tetragonal FeGa3 (iron trigallide) in P42/mnm, (001) in-plane biaxial strain of +1.5% | DFT (PBE) | atomic volume: 16.4 Å3/atom; vs experimental value: unstrained FeGa3 (P42/mnm): volume 16.12 Å³/atom (diffraction)
trigonal Cd3S5SeZn3 in P3m1, uniaxially strained by +3% along [11-20] | DFT (LDA) | atomic volume: 22.2 Å3/atom
HfTi3Se5O3 in Pmm2, at 6 GPa | DFT (PBEsol) | atomic volume: 17.6 Å3/atom
hexagonal TaGe2 (tantalum digermanide) in P6222, (10-10) in-plane biaxial strain of -3% | DFT (PBE) | atomic volume: 15.7 Å3/atom; vs experimental value: unstrained TaGe2 (P6222): volume 15.79 Å³/atom (diffraction)